DFT results

[DFT-PBEsol] MnFePtNi (P4mm, no. 99) (remark: doubtful): volume per atom = 12.7 A^3/atom
[PBE+D4] hexagonal Ag2O (P-3m1), -1% uniaxial strain along [11-20]: volume per atom = 14.0 A^3/atom; vs experimental value: unstrained Ag2O (Pn-3m): volume = 17.50 Å³/atom (diffraction)
[rigid-ion Morse (force field)] TiSiO4 (I41md), at 1.5 GPa: volume per atom = 9.4 A^3/atom
[DFT-r2SCAN] Sr2HfZrO6 (Fm-3m): volume per atom = 14.1 A^3/atom